{"formula": "orthorhombic AgCNS", "case": "+1% biaxial strain in the (001) plane", "xc": "DFT-r2SCAN", "unit-cell edge length a [Å]": 7.009, "unit-cell edge length b [Å]": 11.36, "c [Å]": 4.047, "mass density [g cm⁻³]": 3.420, "mean nearest-neighbour distance [Å]": 1.541, "shortest S nearest-neighbour distance [Å]": 1.645, "experiment": "AgCNS (Pnnm): a = 7.043, b = 11.219, c = 4.083 Å (diffraction, on the paper's own axes); unstrained AgCNS (C2/c): density = 3.746 g/cm³"}
{"formula": "Rb₂CaMgSb₂", "sg": "P4̄m2, tetragonal", "case": "on the lattice of Rb2CaMgBi2", "xc": "DFT-PBEsol", "polycrystalline shear modulus in the Voigt-Reuss-Hill approximation [GPa]": 10.92, "modulus of elasticity (Hill average) [GPa]": 26.70, "elastic stiffness coefficient c11 [GPa]": 38.45, "elastic stiffness coefficient c12 [GPa]": 5.96, "elastic stiffness coefficient c13 [GPa]": 9.04}
{"formula": "Fe₂Al₃", "sg": "I4/mmm, tetragonal", "xc": "DFT-PBEsol", "calculated bandgap [eV]": 0.0}
{"formula": "TiO₂(B)", "sg": "C2/m, monoclinic", "case": "-1% uniaxial strain along [100]", "xc": "GFN1-xTB (tight binding)", "remark": "doubtful", "electron effective mass [mₑ]": 2.42, "experiment": "unstrained TiO2 (anatase, I41/amd): electron mass = 1 m_e (smallest effective mass, slightly oxygen-deficient)"}
{"formula": "Cr₂Ru₃Rh₃Cd₄", "sg": "Pmmm, orthorhombic", "xc": "MACE-MPA-0 (machine-learned potential)", "frequency of the lowest Γ-point optical mode (negative values denote imaginary frequencies) [cm-1]": -53.88}
{"formula": "Pb₂MnWO₆", "sg": "C2/m, monoclinic", "xc": "PBEsol+DMFT", "max. long-lived d moment (PM state) [Bohr magnetons]": 4.798, "largest equal-time local magnetic moment of any d shell [Bohr magnetons]": 4.819}
{"formula": "PdPtFe₆", "sg": "P6̄m2, hexagonal", "xc": "DFT-HSE06", "calculated bandgap [eV]": 0.0}
{"formula": "C₄H₆N₂Te₂Ge", "sg": "Pmmn, orthorhombic", "case": "at 1 GPa", "xc": "DD-r²SCANH+SOC", "calculated smallest direct gap [eV]": 4.359}
{"formula": "CrRu₃", "sg": "Pmmn, orthorhombic", "xc": "LDA (VWN)", "calculated bandgap [eV]": 0.0}
{"formula": "Y2Pb", "sg": "P4/nmm", "xc": "rMS-RPBEl", "average DOS within approximately ±0.2 eV of the Fermi level [states/eV per atom]": 0.628}
{"formula": "MnFeCo3Ni3", "sg": "C2/m", "xc": "DFT-PBEsol", "V/N [Å3/atom]": 11}
{"formula": "ZnPb₄S₄Se", "sg": "P1, triclinic", "xc": "DFT-r2SCAN", "remark": "doubtful", "electron effective mass [mₑ]": 0.27}